{"compound": "PdF2", "space_group": "Pa-3", "method": "r²SCAN", "lattice parameter a [Å]": 5.290, "density [g cm⁻³]": 6.479, "average nearest-neighbor distance [Å]": 2.161, "lab value": "a = 5.329 Å (diffraction); PdF2 (phase not stated): density = 5.76 g/cm³"}
{"compound": "BaSrMnO4", "space_group": "I4mm", "method": "HSE06", "lattice parameter a [Å]": 3.844, "unit-cell parameter c [Å]": 12.92, "density [g cm⁻³]": 5.982, "average nearest-neighbor distance [Å]": 2.114}
{"compound": "pyrite iridium dioxide", "system": "at a pressure of 10 GPa", "method": "r²SCAN", "lattice parameter a [Å]": 4.855, "density [g cm⁻³]": 13.01, "average nearest-neighbor distance [Å]": 1.987, "smallest first-neighbour distance of iridium [Å]": 1.987, "maximum first-shell Ir–neighbour separation r_max [Å]": 1.987, "volume strain ε_V [%]": -2.846, "lab value": "IrO2 (P42/mnm) at ambient pressure: density = 11.7 g/cm³"}
{"compound": "SnGe4Se2Te3", "space_group": "R3m", "method": "PBEsol", "lattice parameter a [Å]": 4.119, "unit-cell parameter c [Å]": 51.41, "density [g cm⁻³]": 6.266, "average nearest-neighbor distance [Å]": 2.832}
{"compound": "Ag2HfSO6", "space_group": "Fm-3m", "system": "at 5 GPa", "method": "HSE06", "lattice parameter a [Å]": 7.403, "density [g cm⁻³]": 8.550, "average nearest-neighbor distance [Å]": 1.885, "smallest first-neighbour distance of hafnium [Å]": 2.052, "maximum first-shell Hf–neighbour separation r_max [Å]": 2.052, "volume strain ε_V [%]": -2.103}
{"compound": "HfZrMoS6", "space_group": "P312", "method": "r2SCAN+D3(BJ)", "remark": "doubtful: the cells may be in different spin or electronic states, so their differences needn't come from the stated change", "lattice parameter a [Å]": 6.053, "density [g cm⁻³]": 5.029, "average nearest-neighbor distance [Å]": 2.466}
{"compound": "tetradymite-type Sb2SeTe2", "system": "(11-20) plane strained biaxially by -3%", "method": "r2SCAN+D3(BJ)", "lattice parameter a [Å]": 4.120, "unit-cell parameter c [Å]": 29.40, "density [g cm⁻³]": 6.512, "average nearest-neighbor distance [Å]": 2.943, "smallest first-neighbour distance of tellurium [Å]": 2.942, "maximum first-shell Te–neighbour separation r_max [Å]": 2.975, "lab value": "unstrained Sb2SeTe2 (rhombohedral tetradymite, R-3m): a = 4.178, c = 29.896 Å (300 K, hexagonal setting, powder XRD)"}
{"compound": "SnSi4CGe4", "space_group": "I-4m2", "method": "r²SCAN", "lattice parameter a [Å]": 3.815, "unit-cell parameter c [Å]": 27.43, "density [g cm⁻³]": 4.439, "average nearest-neighbor distance [Å]": 2.313}